| Formula | Symmetry | Case | Theory | Remark | Result | expt. |
|---|---|---|---|---|---|---|
| Ba₃O₉SrTa₂ | P3̄m1, trigonal | under biaxial strain of +1% in the (112̄0) plane | AM05 | - | conduction-band effective mass 0.71 m₀ | - |
| rhombohedral BiFeO3 | R3c | -1.5% biaxial strain in the (0001) plane | SevenNet-0 (machine-learned potential) | - | strain energy Es 3.617 meV atom⁻¹; ⟨σ∥⟩ (tension positive) -2.963 GPa | - |
| Al2SeS | - | sheet, +3% biaxial strain in its plane | HSE06@PBE | doubtful | CBM depth below vacuum 3.74 eV | - |
| GaIn₂P₃ | I4̄m2, tetragonal | - | DFT (PBEsol) | - | enthalpy of formation -0.25 eV per atom | - |
| GeHfO₆Ti | Imm2, orthorhombic | - | MACE-MPA-0 (machine-learned potential) | without LO-TO splitting | maximum zone-center phonon frequency (no LO-TO splitting) 649 cm-1 | - |
| In₂Te₅ | I4/m, tetragonal | uniaxially strained by +2.25% along [001], zero transverse strain | DFT (PBEsol) | - | calculated bandgap 0.72 eV | - |
| Nb3Mo3PtAl | Pmm2 | - | DFT (PBEsol) | - | lattice constant a 5.011 Å; lattice parameter b 5.044 Å; c 5.043 Å; mass per unit volume 10.27 g/cm3; avg. NN distance rNN 2.572 Å; shortest Nb nearest-neighbour distance 2.506 Å | - |
| O₂Si | Ama2, orthorhombic | under biaxial strain of +1% in the (100) plane | non-SCC DFTB (tight binding) | - | strain energy Es 0.633 meV atom⁻¹; ⟨σ∥⟩ (tension positive) 0.728 GPa | - |
| CdS₆Sn₅ | Pm, monoclinic | under biaxial strain of -1.5% in the (010) plane | r2SCAN+rVV10 | - | conduction-band effective mass 0.43 m₀ | - |
| Co₄FeInO₇ | P6₃/mmc, hexagonal | - | PBE+U | - | enthalpy of formation -1.49 eV per atom | - |
| O₅SnW | I4mm, tetragonal | - | HSE06@PBE | - | calculated bandgap 4.06 eV | - |
| AlTi | P6̄m2, hexagonal | - | DFT (PBEsol) | - | wavenumber of the lowest-lying optical phonon at the Brillouin zone centre (negative if imaginary) 183.0 cm-1 | - |
| Ge₅Si | P3̄m1, trigonal | - | DFT (r2SCAN) | - | θD from elastic constants 405.4 K | - |
| AlBC₂Na₂ | P6̄m2, hexagonal | - | LAK | - | volume per atom 12.4 Å^3/atom | - |
| AlGa₃N₄ | Pm, monoclinic | - | vdW-DF-C09 | - | calculated minimum direct band gap 2.475 eV | AlGa3N4 (alloy, P63mc): band gap = 3.95 eV (film, 106 nm, 300 K, spectroscopic ellipsometry) |
| L12 ZrIr3 | Pm-3m | -0.5% biaxial strain in the (001) plane | DFT (LDA) | - | density of electronic states g(E) within roughly 0.2 eV on either side of the Fermi level 0.712 states/eV per atom; avg. Fermi velocity vF 5.041 10⁵ m/s | - |
| Li2PbTiO4 | I-4m2 | - | HSEsol | - | calculated bandgap 1.13 eV | - |
| Ba₂MnO₆V | Fm3̄m, cubic | - | DFT (r2SCAN) | - | maximum local spin moment 3.780 μB | - |
| AsCa₂Hg₂Sb | P4mm, tetragonal | - | DFT (r2SCAN) | doubtful: it includes the strain energy of another functional's geometry | enthalpy of formation -0.63 eV per atom | - |
| PbSSeSn | Pm, monoclinic | -0.75% uniaxial deformation along [010] | DFT (LDA) | - | calculated minimum direct band gap 0.801 eV | - |
| Ge₃O₈Si | C2, monoclinic | - | hybrid DFT (HSE06) | - | calculated bandgap 5.80 eV | - |
| AsGa₂P | P3m1, trigonal | - | PBEsol+D3(BJ) | - | VRH shear modulus G 46.50 GPa; VRH Young's modulus 116.7 GPa; elastic tensor component C11 147.9 GPa; elastic tensor component C12 51.71 GPa; elastic tensor component C13 34.83 GPa | - |
| PtSi₄Ti₃ | P2₁/m, monoclinic | - | PET-MAD-S 1.6 (machine-learned potential) | - | K0 145 GPa | - |
| As₂MgSn | R3m, rhombohedral | -1.5% uniaxial deformation along [112̄0] | DFT (PBEsol) | - | average strain perpendicular to the loading direction 0.514 % | - |
| Ga₂Sr | P6/mmm, hexagonal | - | PET-OMat-S (machine-learned potential) | - | volume per atom 26.4 Å^3/atom | - |
| AgAlCoTi | Pmmm, orthorhombic | - | DFT (PBEsol) | - | mass per unit volume 7.097 g/cm3; avg. NN distance rNN 2.574 Å; lattice constant a 3.072 Å; lattice parameter b 4.131 Å; c 4.455 Å; ⟨d⟩ from the Ag site to its 8 NNs 2.640 Å | - |
| In₂SSe | - | sheet | hybrid DFT (HSE06) | doubtful | CBM depth below vacuum 3.90 eV | - |
| GeO₄Ti | Pmn2₁, orthorhombic | - | rigid-ion Morse (force field) | - | volume per atom 9.9 Å^3/atom | - |
| HfLa₂O₆Sr | P2₁/c, monoclinic | +2.4% shear deformation between [001] and [010] | DFT (LDA) | - | calculated bandgap 4.37 eV | - |
| MoS₂Te₂W | P6̄m2, hexagonal | - | PBE+D3(BJ) | - | volume per atom 20.4 Å^3/atom | - |
| D03 Fe₃Ga | - | spin-restricted | vdW-DF-cx | - | density of electronic states g(E) within roughly 0.4 eV on either side of the Fermi level 2.018 states/eV per atom | - |
| BeCe2As2Te | P-6m2 | at 1.5 GPa | DFT (PBEsol) | - | maximum local spin moment 0.847 μB | - |